Calculated properties

Calculations on Nb2Fe3Co [P63/mmc] (at 4 GPa) with PBEsol yield a volume per atom of 12.2 A^3/atom. With PET-OMat-S (machine-learned potential), we obtain for MnFe2Al4 [R-3m] (remark: not the ground state) a volume per atom of 13.6 A^3/atom. With r2SCAN, we obtain for CoBaC2O6 [#166] (magnetic ordering: ferromagnetic) a volume per atom of 12.2 A^3/atom. With LDA+U, we obtain for ordered CaZr0.5Ti0.5O3 [#123] a volume per atom of 12.4 A^3/atom. Calculations on IrW [#65] with PBEsol yield a volume per atom of 14.9 A^3/atom. Experiment gives IrW (Pmma) a volume of 14.78 Å³/atom (diffraction). With revTPSS, we obtain for Zr3Pt2Si4 [C2/m] (+1.5% biaxial strain in the (010) plane) a volume per atom of 16.7 A^3/atom. With PBEsol, we obtain for ordered CsCuCdSe1.5S0.5 [#8] (+1.5% [100] uniaxial strain) a volume per atom of 28.0 A^3/atom. With r2SCAN, we obtain for Ga4In3N6As [#8] a volume per atom of 14.5 A^3/atom.